{"compound": "Fe5Sn", "space_group": "P-3m1", "method": "r2SCAN+rVV10", "mean ε2 of the transitions between bands from 800 to 2500 nm": 32.8, "mean absorption of a small sphere in water from 700 to 1350 nm [μm² per μm³]": 5.3, "mean absorption of a small sphere in water from 400 to 700 nm [μm² per μm³]": 17.1}
{"compound": "Ag1 Gd1 Sb2", "space_group": "P4/nmm, tetragonal", "method": "r2SCAN", "volume [Å³/atom]": 24.9}
{"compound": "As4 La3 Ni4", "space_group": "Immm, orthorhombic", "method": "r2SCAN", "density [g/cm³]": 7.57, "energy above competing phases [meV/atom]": 47, "cohesive energy [eV/atom]": 4.85, "states at Fermi level [per eV per atom]": 0.44}
{"compound": "AlB2 (aluminum diboride)", "space_group": "P6/mmm, hexagonal", "method": "r2SCAN+rVV10", "volume [Å³/atom]": 8.4}
{"compound": "Na3SbO4 (sodium orthoantimonate)", "space_group": "P2/c, monoclinic", "method": "r2SCAN", "shear modulus [GPa]": 51, "Young's modulus [GPa]": 127}
{"compound": "Ge2 Pd8 Si1(100)", "space_group": "C2/m, monoclinic", "method": "r2SCAN", "work function [eV]": 4.66}
{"compound": "Ca1 Mg1 Tl1", "space_group": "P-62m, hexagonal", "method": "r2SCAN", "formation energy [eV/atom]": -0.39}
{"compound": "Sr2ZnGe2O7 melilite", "measured": "band gap 4.31 eV (powder, 295 K, diffuse reflectance)", "method": "HSE06", "computed band gap [eV]": 5.04}
{"compound": "Sr2LuBiO6", "space_group": "P21/c", "system": "(10-1) surface", "method": "r2SCAN", "surface energy [J/m2]": 1.26}
{"compound": "Dy3 Ge4 Sm2", "space_group": "P2_1/c, monoclinic", "method": "r2SCAN", "volume [Å³/atom]": 24.5}
{"compound": "Bi1 In1 Ni2 O6", "space_group": "R3, rhombohedral", "method": "r2SCAN+DMFT at 600 K with no U on the anions, paramagnetic, from the conductivity under 0.5 eV", "remark": "as a metal, which may be false", "plasma energy of the conductivity under 0.5 eV by DMFT [eV]": 0.99}
{"compound": "C2 Nb1 Ta2", "space_group": "C2/c, monoclinic", "method": "r2SCAN", "formation energy [eV/atom]": -0.65}
{"compound": "Au1 Sb1", "space_group": "P6_3/mmc, hexagonal", "method": "r2SCAN, from the Fermi surface", "mean plasma frequency [eV]": 8.00}
{"compound": "marcasite-type nickel diantimonide", "method": "r2SCAN", "net magnetic moment [μB/atom]": 0.00}
{"compound": "ZnInAsTe", "space_group": "R3m", "method": "HSEsol", "formation energy [eV/atom]": -0.45}
{"compound": "Cu11O2(AsO4)6", "space_group": "P-1", "system": "gap: HSE06, wavelength: 248, period: 100, width: 30, height: 150", "method": "Meep, on r2SCAN+U with the gap of HSE06", "wire-grid extinction ratio at 248 nm [dB]": 9.4, "wire-grid transmittance at 248 nm [%]": 66}
{"compound": "Fe6 Ge4 Li1", "space_group": "R-3m, rhombohedral", "measured": "volume 13.13 Å³/atom (diffraction)", "method": "r2SCAN", "volume [Å³/atom]": 13.1}
{"compound": "Mg1 Se4 Y2", "space_group": "Fd-3m, cubic", "method": "r2SCAN's bands fitted to HSE06's (with spin-orbit coupling)", "band gap of the bands used, in HSE06 with spin-orbit coupling [eV]": 2.04}
{"compound": "Sc3BO6", "space_group": "Pnma", "method": "r2SCAN+rVV10", "computed least direct gap [eV]": 4.99}
{"compound": "C4 Hf1 Nb3", "space_group": "Cmmm, orthorhombic", "method": "r2SCAN", "ratio of the second-greatest to the greatest of the three principal plasma energies": 0.99, "share of sunlight that a flat surface absorbs [%]": 43, "transmittance of daylight through a film 10 nm thick [%]": 45, "plasmonic quality −ε1/ε2 at 633 nm": 0.09, "reflectance at 633 nm [%]": 43, "contrast of the reflectance between polarisations at 633 nm [points]": 4}
{"compound": "Cs2 Pt3 Se4", "space_group": "Fmmm, orthorhombic", "system": "temperature: 300, mass of: Cs, mass: 300.0", "method": "Boltzmann equation in r2SCAN, with Cs's mass set to 300", "mean lattice thermal conductivity at 300 K by the Boltzmann equation in r2SCAN, with one element's mass changed [W/(m K)]": 1.64, "lattice thermal conductivity in its best direction at 300 K by the Boltzmann equation in r2SCAN, with one element's mass changed [W/(m K)]": 2.44, "lattice thermal conductivity in its worst direction at 300 K by the Boltzmann equation in r2SCAN, with one element's mass changed [W/(m K)]": 0.26, "ratio of the best direction's lattice thermal conductivity to the worst's at 300 K by the Boltzmann equation in r2SCAN, with one element's mass changed": 9.53, "mean lattice thermal conductivity with one isotope of each element at 300 K by the Boltzmann equation in r2SCAN, with one element's mass changed [W/(m K)]": 1.66, "mean width of the phonons, as a share of their frequency, at 300 K by the Boltzmann equation in r2SCAN, with one element's mass changed [%]": 1.43}
{"compound": "Sb4 Sc5 Te1", "space_group": "Immm, orthorhombic", "method": "r2SCAN+rVV10", "formation energy [eV/atom]": -1.19}
{"compound": "Al1 In1 O3", "space_group": "P6_3/mmc, hexagonal", "method": "r2SCAN with independent particles and HSE06's gap", "Abbe number": 45.0, "spread of the onset of absorption between polarisations [eV]": 0.69, "electronic permittivity by independent particles": 3.40, "limiting solar efficiency of a film 500 nm thick [%]": 0.0, "absorption coefficient at 589 nm [per μm]": 0.00}
{"compound": "Ga1 S3 Y4", "space_group": "I4/mmm, tetragonal", "method": "r2SCAN with the coupling to phonons", "Sommerfeld coefficient γ in r2SCAN, with any correction for spin-orbit coupling [mJ/(mol K²)]": 4.96}
{"compound": "HfZnAl2", "space_group": "Cmcm", "system": "(021) surface", "method": "r2SCAN", "work function [eV]": 4.20}
{"compound": "H8 Na1 Ni4(11-2)", "space_group": "C2/m, monoclinic", "system": "treated as non-magnetic", "method": "r2SCAN", "surface energy [J/m2]": 0.48}
{"compound": "CuAl3As2Se2", "space_group": "P-4m2", "system": "temperature: 300", "method": "HSE06", "lattice thermal conductivity along c at 300 K by the Boltzmann equation in HSE06 [W/(m K)]": 5.25}
{"compound": "N1 Sn1 Ti2(10-10)", "space_group": "P6_3/mmc, hexagonal", "method": "r2SCAN", "work function [eV]": 3.61}
{"compound": "B2 W3", "space_group": "I4_1/amd, tetragonal", "system": "spin-orbit: if heavy", "method": "Eliashberg theory (on r2SCAN's linear response, with PBEsol's spin-orbit correction)", "coherence length without defects in r2SCAN, with any correction for spin-orbit coupling [nm]": 46, "spread of the superconducting gap over the Fermi surface in r2SCAN, with any correction for spin-orbit coupling [%]": 15, "product of λ and the phonons' mean square energy in r2SCAN, with any correction for spin-orbit coupling [meV²]": 663}
{"compound": "PbCu2O2", "space_group": "C2/c", "method": "the Bethe-Salpeter equation for an X-ray absorption spectrum (on r2SCAN's bands)", "cross-section at the first peak of the O K edge by the Bethe-Salpeter equation [Mb]": 2.30}
{"compound": "Zn2GeSiN4", "space_group": "P21", "system": "temperature: 1000", "method": "r2SCAN", "lattice thermal conductivity in its best direction at 1000 K by the Boltzmann equation in r2SCAN [W/(m K)]": 12.66, "mean lattice thermal conductivity with one isotope of each element at 1000 K by the Boltzmann equation in r2SCAN [W/(m K)]": 11.45, "share of the heat-carrying phonons' scattering that is by four-phonon collisions at 1000 K by the Boltzmann equation in r2SCAN [%]": 11.2, "free path beyond which half of the heat is carried at 1000 K by the Boltzmann equation in r2SCAN [nm]": 112.8, "lattice thermal conductivity along a at 1000 K by the Boltzmann equation in r2SCAN [W/(m K)]": 10.38, "lattice thermal conductivity along b at 1000 K by the Boltzmann equation in r2SCAN [W/(m K)]": 12.66}
{"compound": "Ti6Zn5In", "space_group": "Immm", "method": "Meep, on r2SCAN", "wire-grid extinction ratio at 193 nm [dB]": 20.5, "wire-grid transmittance at 193 nm [%]": 35}